Computed values

PET-MAD-S 1.6 (machine-learned potential) gives tetragonal tungsten vanadium carbide (W2V3C5) in I-4m2 (remark: without LO-TO splitting) a highest-frequency Γ mode without LO–TO splitting of 639 cm^-1. PBEsol gives InGa2AlO6 in R3 an electron band mass of 0.25 m_0. PBE predicts that trigonal gallium aluminum fluoride (GaAl2F9) in P-3m1 has a length of lattice vector a of 5.232 Å, a c-axis length of 6.423 Å, a calculated density of 3.213 g/cm^3 and a mean nearest-neighbour distance of 1.829 Å. HSE06 predicts that monoclinic H4FeNiO4 in P2/m has a computed electronic band gap of 2.6 eV. SevenNet-l3i5 (machine-learned potential) gives LiNa3O2 in R-3m a C11 of 45.90 GPa, a C12 of 22.27 GPa, a C13 of 25.44 GPa, a C33 of 40.32 GPa and a C44 of 2.17 GPa. GFN1-xTB (tight binding) predicts that Mo2SSe3 in P-3m1 (remark: doubtful: it relaxed to a cell whose proportions differ from the given one's by over 8%) has a B0 of 45 GPa. r²SCAN predicts that LiNi2Sn in Fm-3m (+2% biaxial strain in the (110) plane) has a density of states within about 0.2 eV of the Fermi energy of 0.614 states/eV per atom, an average Fermi velocity of 5.286 10⁵ m/s, an E(ε) − E(0) of 6.785 meV atom⁻¹ and a half-trace of the in-plane stress tensor (compression negative) of 3.943 GPa. PBE predicts that rhombohedral titanium tantalum niobium nitride (TiTa2Nb2N5) in R3m has a length of lattice vector a of 3.097 Å, a c-axis length of 38.16 Å, a calculated density of 10.46 g/cm^3, a mean nearest-neighbour distance of 2.179 Å, a smallest first-neighbour distance of nitrogen of 2.127 Å and a longest center-to-vertex distance in the N coordination polyhedron of 2.229 Å. SevenNet-l3i5 (machine-learned potential) gives VO2 in I41/amd a relative energy E_rel (reference: I4/mmm structure) of -23.39 meV atom⁻¹. PBE gives monoclinic Si4N4SO in Cm a calculated density of 2.812 g/cm^3, a mean nearest-neighbour distance of 1.749 Å, a length of lattice vector a of 5.505 Å, a b-axis length of 9.526 Å, a c-axis length of 4.874 Å and a β (conventional cell) of 90.72 °. revPBE gives tetragonal lead strontium titanium oxide (PbSrTi2O6) in I-42m (remark: doubtful: it includes the strain energy of another functional's geometry) a formation energy from the elements of -2.7 eV per atom. When Ta2O5 (phase not stated) is measured, the band gap is 4.2 eV (300 K). PBE0@PBE predicts that orthorhombic tantalum oxide (Ta2O5) in Pbam has a computed electronic band gap of 5.6 eV. r²SCAN gives trigonal Ga2NCl in P3m1 (remark: doubtful: it includes the strain energy of another functional's geometry) a formation energy from the elements of -0.4 eV per atom. LDA predicts that trigonal TaW3S7Se in P3m1 (using the W3VS7Se cell parameters) has a computed electronic band gap of 0.0 eV. PBEsol gives tetragonal intermetallic MnPd4 in I4/mmm a magnetic moment per atom of 0.9 μB/atom. In the lab, unstrained PtHg2 (P4/mmm) shows a = 4.687, c = 2.913 Å (diffraction). In the lab, unstrained PtHg2 (PtHg2 type, tetragonal, P4/mmm) shows a density of 15.6 g/cm³ (calculated from lattice parameters). r²SCAN gives PtHg2 in P4/mmm (+1.5% uniaxial strain along [110]) a length of lattice vector a of 4.798 Å, a c-axis length of 2.951 Å, a calculated density of 14.58 g/cm^3, a mean nearest-neighbour distance of 2.816 Å, a smallest first-neighbour distance of platinum of 2.816 Å and a longest center-to-vertex distance in the Pt coordination polyhedron of 2.951 Å. PBEsol predicts that monoclinic SnGeSb4Te8 in Cm has a cell volume per atom of 32 Å³/atom. PBEsol predicts that rhombohedral intermetallic Li4Pd2AgAl in R-3m has a density of states within about 0.2 eV of the Fermi energy of 0.318 states/eV per atom. PBE predicts that an atomically thin sheet of C (uniaxial strain of -1% in the sheet plane, transverse to the shortest primitive vector) has a lowest Γ-point phonon frequency excluding acoustic modes (imaginary reported as negative) of 869.9 cm^-1. PBEsol gives a sheet of WTeSe (remark: doubtful) an electron affinity (EA) of 3.2 eV. Experimentally, CaBr2 (Pnnm) has a volume of 32.74 Å³/atom (diffraction). MACE-MPA-0 (machine-learned potential) predicts that orthorhombic CaBr2 (remark: doubtful) has a cell volume per atom of 35 Å³/atom. PBE gives wurtzite GaP ((0001)-plane biaxial strain: +1.5%) an E(ε) − E(0) of 4.969 meV atom⁻¹ and a half-trace of the in-plane stress tensor (compression negative) of 2.636 GPa. PBE gives h-BN-type MgO ([0001] axis strained uniaxially by +1.5%) an average strain perpendicular to the loading direction of -0.370 %. SCAN gives monoclinic GeSi2O6 in C2 ((001)-plane biaxial strain: +2.4%) a computed lowest direct band-gap energy E_dir of 5.278 eV. r²SCAN gives monoclinic ordered Ge0.4Si0.6 in C2/m ((001)-plane biaxial strain: +2%) a computed lowest direct band-gap energy E_dir of 1.001 eV. PBEsol gives cubic ordered AlSb0.75P0.25 in P-43m (using the Ga4Sb3P cell parameters) a G_VRH of 31.83 GPa, an aggregate Young's modulus Y (VRH) of 82.36 GPa, a C11 of 95.67 GPa, a C12 of 51.98 GPa and a C44 of 40.96 GPa. Measurements on unstrained CaMoO3 (Pnma) find a volume of 11.84 Å³/atom (diffraction). PET-OMat-S (machine-learned potential) predicts that CaMoO3 in Cmcm (-1.5% biaxial strain in the (001) plane) (remark: doubtful: it relaxed to a cell whose proportions differ from the given one's by over 8%) has a cell volume per atom of 12 Å³/atom. PBE predicts that V4Ni4SnSi3 in P-43m (-0.8% uniaxial strain along [111]) has a magnetic moment per atom of 0.3 μB/atom. LAK gives monoclinic yttrium gallium aluminum nitride (YGaAl2N4) in C2/m (+1% axial strain along [100] at fixed cross-section) (remark: doubtful: it relaxed to a cell whose proportions differ from the given one's by over 8%) a harmonic average of the effective mass of holes over crystal directions of 0.495 m_0, an E(ε) − E(0) of 1.100 meV atom⁻¹ and a uniaxial normal stress (compression negative) of 3.495 GPa. PBE gives orthorhombic strontium tin zirconium oxide (Sr2SnZrO6) in Amm2 (at 8 gigapascals) an electron band mass of 0.33 m_0. SevenNet-l3i5 (machine-learned potential) gives rhombohedral Zr3Si3N8 in R3 ([0001] axis strained uniaxially by +0.8%) an E(ε) − E(0) of 0.702 meV atom⁻¹ and a uniaxial normal stress (compression negative) of 2.340 GPa. PBE+D3(BJ) gives TiSnS3Se in P3m1 a length of lattice vector a of 3.557 Å, a c-axis length of 11.66 Å, a calculated density of 4.441 g/cm^3 and a mean nearest-neighbour distance of 2.516 Å.